First-principles data

Ba5SrTi4O14 in Amm2 by DFT-r2SCAN -> mean atomic volume 14 Å^3/atom
LiBC4N4 in P-43m by DFT-HSE06 -> theoretical E_g 8.1 eV
Pt7Ni4 in P-1, biaxial ε_∥ = +1%, (010) plane by DFT-r2SCAN -> DOS within ~0.4 eV of E_F 1.032 states/eV per atom, degree of spin polarisation around E_F -48.31 %, largest single-site spin moment (m_max) 0.999 μ_B
Ti3Ni4Ge2Si2 in Immm, biaxial ε_∥ = -2%, (001) plane by DFT-r2SCAN -> theoretical E_g 0.0 eV
LiScHf2O6 in R3 by DFT (LDA) (remark: doubtful) -> reciprocal of the direction-averaged inverse hole effective mass 1.980 m_0
HfTiTe4 in C2/m by rev-vdW-DF2 -> DOS within ~0.2 eV of E_F 0.396 states/eV per atom
ZnAl2SnN4 in Pm by DFT-HSE06 -> mean atomic volume 12 Å^3/atom
Ca2HgO3 in Immm by DFT-PBEsol -> static dielectric constant ε_0 22
CdMgSeTe in Pmn21 by PET-OMat-S (machine-learned potential) -> mean atomic volume 31 Å^3/atom
Cu13Co2 in C2/m by DFT-r2SCAN -> total magnetic moment per atom 0.2 μ_B/atom
AtIBr2 in Cmc2_1, external pressure of 2 GPa by PET-MAD-S 1.6+D3(BJ) (machine-learned potential) -> mean atomic volume 35 Å^3/atom
MgBeMn2Te4 in R3m by MACE-MPA-0 (machine-learned potential) (remark: not the ground state) -> mean atomic volume 31 Å^3/atom
C26H10N4Se4 in P-1, lattice parameters set to C26H10N4S4 values by HISS+SOC -> theoretical direct band gap 0.887 eV
PdCu in Pnma by PET-OMat-S (machine-learned potential) -> ΔH_f -0.1 eV atom⁻¹ [lab value: PdCu (Pm-3m): formation enthalpy -25.3 kJ/mol, or -0.131 eV/atom]
Sc5HfN6 in C2/m, -1% [100] uniaxial strain by DFT-HSE06 -> DOS within ~0.4 eV of E_F 0.103 states/eV per atom
Na2LiCu3Ge6 in R32 by DFT-r2SCAN -> mean atomic volume 21 Å^3/atom
NbWAgCu in Pmm2 by DFT-PBEsol -> ΔH_f 0.4 eV atom⁻¹
PbO in Pmn2_1 by HSEsol -> theoretical E_g 2.5 eV [lab value: PbO (tetragonal alpha-PbO, P4/nmm): band gap 1.9 eV (optical measurement)]
InN in P4_2/mnm, -1.5% (001) biaxial strain, out-of-plane dimension fixed by B3PW91 -> theoretical E_g 1.2 eV [lab value: unstrained InN (P63mc): band gap 0.7 eV (approximate)]
V5Se4 in I4/m, lattice parameters set to Ta5Se4 values by DFT-PBEsol -> nearest-neighbor distance averaged over all atoms 2.543 Å, d_avg (V site to first-shell neighbours) 2.882 Å
CdAlInS2Te2 in C2 by PBEsol+D3(BJ) -> ΔH_f -0.6 eV atom⁻¹
In3PAs2 in Imm2 by DFT (LDA) (remark: doubtful: it includes the strain energy of another functional's geometry) -> ΔH_f -0.2 eV atom⁻¹
RuInF6 in R-3m by DFT (LDA) (remark: not the ground state) -> theoretical E_g 0.0 eV
MgSmPd4In2 in R-3m by DFT-PBEsol -> DOS within ~0.2 eV of E_F 1.587 states/eV per atom, degree of spin polarisation around E_F 71.87 %, largest single-site spin moment (m_max) 5.353 μ_B